Calculated properties

Compound & Symmetry & System & Method & Remark & Average volume per atom [Å³/atom] & observed \\
\hline
ReTe2 & P-6m2 & - & rVV10 & - & 28.2 & - \\
4H-germanium carbide & - & - & DFT-LDA & - & 11.7 & - \\
rock-salt aluminum nitride & - & under biaxial strain of -1% in the (111) plane & DFT (r2SCAN) & - & 8.1 & unstrained AlN (P63mc): volume 10.43 Å³/atom (diffraction) \\
PbSc2RuO6 & R3 & - & DFT (PBEsol) & - & 12.5 & - \\
molybdenum monoarsenide & P4/nmm & - & HISS & - & 15.0 & - \\
Sr$_2$Ca$_2$Cd$_2$P$_2$BiSb & Cm & - & r2SCAN+SOC & - & 28.9 & - \\
ZrTiGeSi3 & C2 & - & DFT (PBEsol) & - & 15.5 & - \\
Mo2WTiSi8 & P4/mmm, no. 123 & - & DFT (PBEsol) & - & 13.4 & - \\
L12 TiPd$_3$ & - & under biaxial strain of +1% in the (001) plane & r2SCAN-L & - & 15.2 & unstrained TiPd3 (Pm-3m): volume 13.94 Å³/atom (diffraction) \\
Y4In3GaSe2 & Pm & +2.4% uniaxial strain along [010] & DFT (PBEsol) & - & 24.2 & - \\
Hg$_4$S$_2$SeTe & Cm & - & DFT (r2SCAN) & - & 29.1 & - \\
VSi2 & Fddd & - & DFT (PBEsol) & - & 12.4 & VSi2 (P6422): volume 12.82 Å³/atom (diffraction) \\
MgRh$_2$Ga & Fm$\bar{3}$m & - & DFT (r2SCAN) & - & 13.9 & - \\
Sc$_4$S & R$\bar{3}$m & - & hybrid DFT (HSE06) & - & 22.8 & - \\
Y$_3$Fe$_2$Zn & P4/mmm & - & HISS & doubtful & 23.3 & - \\
Sr$_3$CaBr$_8$ & I4/mmm & - & SOGGA & - & 31.5 & - \\
ZrAgGa2 & P4/mmm & at 3 GPa & DFT (PBEsol) & - & 16.7 & - \\
Li$_3$VS$_3$Se & R3m & - & HSEsol & - & 26.2 & - \\
MgCd$_3$S$_3$Se & Pm & - & MS1 & - & 25.8 & - \\
MoPt$_2$Ag & P4/mmm & - & DFT (r2SCAN) & - & 15.7 & - \\
HfTiSnO$_6$ & P312 & at a pressure of 4.5 GPa & DFT (PBEsol) & - & 11.2 & - \\
V2Cr3 & I4/mmm & -1% biaxial strain in the (110) plane & MS0 & - & 11.8 & - \\
platinum disulfide & P6$_3$mc & - & DFT-LDA & - & 17.8 & PtS2 (P-3m1): volume 18.26 Å³/atom (diffraction) \\
CsAg2I3 & Immm & - & hybrid DFT (HSE06) & - & 39.7 & CsAg2I3 (Pnma): volume 39.52 Å³/atom (diffraction) \\
In$_4$N$_2$PSb & P3m1 & under biaxial strain of -1% in the (0001) plane & HSEsol & - & 21.0 & - \\
V8TeSe3 & I4mm & - & r2SCAN+D3(BJ) & - & 16.2 & - \\
PbHg$_2$ZnTe$_2$S$_2$ & Pmm2 & - & PET-MAD-S 1.6+D3(BJ) (machine-learned potential) & - & 30.5 & - \\
Fr5CuO2S & P4/mmm & - & optPBE-vdW & - & 38.9 & - \\
RuCoPbO$_6$ & P312 & at a pressure of 8 GPa & DFT (PBEsol) & doubtful & 11.1 & - \\
Au$_2$GeTe$_3$ & Cmc2$_1$ & - & HSE06+D3(BJ) & doubtful: the cells may differ in a second way, such as a distortion that only some of them made, so their differences needn't come from the stated change & 28.8 & - \\
Tl3In2I5 & C2/m & - & PET-MAD-S 1.6 (machine-learned potential) & - & 42.9 & - \\
Nb$_6$GaBi & Pm$\bar{3}$ & - & vdW-DF3-opt1 & - & 18.0 & - \\